Computed values

Calculations on MoNiB2 [Pnma] with r2SCAN yield an atomic volume of 9.1 Å³ per atom. Calculations on In3AsSe6 [P-1] with HSE06 yield a computed minimum direct band gap of 1.95 eV. With Boltzmann equation in r²SCAN, we obtain for MgV2O5 [Cmcm] (remark: without scattering by spins) a κ_L anisotropy (max/min) at 300 K from the r²SCAN phonon BTE of 1.46, a lattice contribution to the thermal conductivity along the least conducting axis at 300 K, calculated by solving the BTE with the r²SCAN functional of 4.76 W/m·K and a directionally averaged lattice contribution to the thermal conductivity at 300 K (DFT, r2SCAN) of 6.2 W/m·K. Calculations on MgHgTe2 [P-4m2] (temperature: 300, mass of: Hg, mass: 112.4) with Boltzmann equation in r²SCAN+rVV10, with Hg's mass set to 112.4 yield an off-diagonal share of the phonon thermal conductivity at 300 K from r2SCAN Boltzmann transport with one atomic species assigned a different mass of 4.47 %, a 4-phonon to total scattering rate ratio τ_4ph⁻¹/τ_tot⁻¹ for heat-carrying modes with one element's mass rescaled (phonon BTE, r2SCAN, 300 K) of 39.0 %, a phonon mean free path at 50% cumulative lattice thermal conductivity at 300 K (BTE, r2SCAN, one element's mass changed) of 13.9 nm, a lattice thermal conductivity along the a axis at 300 K from the Boltzmann transport equation in r2SCAN with the atomic mass of one element changed of 1.57 W/m·K, a b-direction κ_ph at 300 K from the Peierls–Boltzmann equation at the r²SCAN level, with one element assigned a different atomic mass of 1.57 W/m·K and a phonon thermal conductivity in the c direction at 300 K from the BTE with r2SCAN force constants and one element assigned a different mass of 1.25 W/m·K. Calculations on olivine LiMnAsO4(201) with r²SCAN+U (remark: may be polar) yield a surface energy of 0.75 J m⁻². Calculations on Y2SnSe [R-3m] with r2SCAN yield an atomic volume of 27.4 Å³ per atom. With r2SCAN, we obtain for BaSrLuBiO6 [Pc] a r2SCAN phonon thermal conductivity in the a direction at 300 K from Boltzmann transport theory of 2.56 W/m·K, a κ_lat,b (300 K, BTE, r2SCAN) of 2.51 W/m·K, a lattice thermal conductivity along the c axis at 300 K (BTE, r2SCAN) of 2.44 W/m·K, a phonon mean free path at 50% cumulative lattice thermal conductivity at 300 K (BTE, r2SCAN) of 23.9 nm, a direction-averaged phonon thermal conductivity of the isotopically pure crystal at 300 K from the Boltzmann transport equation with r2SCAN of 2.50 W/m·K and a Γ_4ph/Γ_total of heat-carrying phonons at 300 K (r2SCAN, BTE) of 14.6 %. Calculations on Sc2GeI2 [R-3m] with r²SCAN+rVV10 yield an atomic volume of 28.2 Å³ per atom. Calculations on Hf2Se [P63/mmc] with r²SCAN+rVV10 yield an atomic volume of 20.6 Å³ per atom. Calculations on MgGeO3 ilmenite(10-14) with r2SCAN yield a surface energy of 1.39 J m⁻². With the Boltzmann equation for a metal (r²SCAN, scaled by Ziman's formula, with PBEsol's spin-orbit correction), we obtain for K2PtAg3 [R-3m] a phonon contribution to the resistivity at 77 K from Ziman's formula with the r2SCAN functional and any spin-orbit coupling (SOC) correction of 3.37 μΩ·cm. Calculations on GaAl2P3 [Imm2] (temperature: 300) with r2SCAN yield a lattice thermal conductivity along the c axis at 300 K (BTE, r2SCAN) of 42.23 W/m·K and a relative increase in r²SCAN κ_lat at T = 300 K on removing phonon-isotope scattering of 2.6 %. With r2SCAN, we obtain for AgAlTe2(211) [I-42d] a surface energy of 0.41 J m⁻². With r2SCAN, we obtain for ThNBr [P4/nmm] a ΔE_f of -2.24 eV atom⁻¹. With PBE0, of the electrons alone, at long wavelengths, we obtain for SrS [Pm-3m] a birefringence Δn of 0.000 and an index of refraction (n) of 2.241. When SrS (Fm-3m) is measured, the refractive index is 2.107 (at 589 nm, tabulated sodium D-line value). Calculations on zinc-blende CoO with r²SCAN+U yield a calculated density of 5.25 g/cm3 and an energy relative to competing phases of -69 meV atom⁻¹. When CoO (halite, Fm-3m) is measured, the density is 6.45 g/cm³ (calculated from molar volume).